Simulation summary

| Formula | Space group | System | Theory | Remark | Result | expt. |
|---|---|---|---|---|---|---|
| monoclinic VNa₂S₂F | C2/m | sheared by +2.25% between the [010] and [100] axes | r²SCAN | - | largest local magnetic moment (spin contribution) 1.663 μ_B | - |
| trigonal Ag₃AlGa₂S₆ (silver aluminum gallium sulfide) | P31c | - | B1WC | - | computed min. direct gap 2.313 eV | - |
| Co5Ga4Al | P4/mmm | +1.5% uniaxial strain along [110] | HSE | - | average volume per atom 11.5 Å³ per atom | - |
| triclinic MnMg₂TeO₆ | P1 | moments aligned ↑↑↓ | GGA-PBEsol | - | ⟨dNN⟩ 1.985 angstrom | - |
| Y2NbCu6 | P6/mmm | - | GGA-PBEsol | - | average volume per atom 15.5 Å³ per atom | - |
| monoclinic C₁₄H₁₀ | P2₁ | - | HSE06+D3 | - | computed bandgap 3.71 eV | - |
| monoclinic InAlS₂ (indium aluminum sulfide) | Cm | - | HSE | - | a-axis length 6.059 angstrom; unit-cell edge length b 12.78 angstrom; cell length c 6.093 angstrom; ρ 3.311 g cm⁻³; ⟨dNN⟩ 2.415 angstrom; β (conventional cell) 118.9 deg | - |
| Bi2PS2 | C2/m | - | mTASK | - | directionally averaged hole effective mass (harmonic mean) 0.318 m0 | - |
| trigonal InSbSSe₂ | P3m1 | [112̄0] axis strained uniaxially by +1% | LDA | - | average volume per atom 24.0 Å³ per atom | - |
| tetragonal dicalcium magnesium disilicate | P4̄2₁m | - | LDA | doubtful: it includes the strain energy of another functional's geometry | formation energy -3.25 eV atom⁻¹ | formation enthalpy = -3863 kJ/mol (akermanite, 298 K) |
| triclinic CH₃N₃O₂S | P1̄ | at 0.5 GPa | r²SCAN+D3(BJ) | - | a-axis length 5.547 angstrom; unit-cell edge length b 5.855 angstrom; cell length c 7.345 angstrom; ρ 1.875 g cm⁻³; ⟨dNN⟩ 1.214 angstrom; shortest bond length from O to its first coordination sphere 1.434 angstrom | CH3N3O2S (P-1): a = 5.624, b = 5.95, c = 7.633 Å (single crystal, 120 K, single-crystal X-ray diffraction, on the paper's own axes) |
| Bi3S4 | R-3m | - | optB88-vdW | - | formation energy -0.43 eV atom⁻¹ | - |